{"compound": "hexagonal Cu3Mn2Sb4", "space_group": "P6_3/mmc, No. 194", "method": "r2SCAN", "magnetization [T]": 0.42, "spin polarisation at the Fermi level [%]": 29}
{"compound": "Li2Tl2NpS4", "space_group": "C2/m", "method": "r2SCAN", "magnetization [T]": 0.17}
{"compound": "CsRb2PuF6", "space_group": "P21/c", "method": "r2SCAN+U", "magnetization [T]": 0.25}
{"compound": "Heusler AlTaCo2", "expt.": "saturation moment per atom = 0.375 μB", "method": "r2SCAN", "magnetization [T]": 0.45, "spin polarisation at the Fermi level [%]": 100}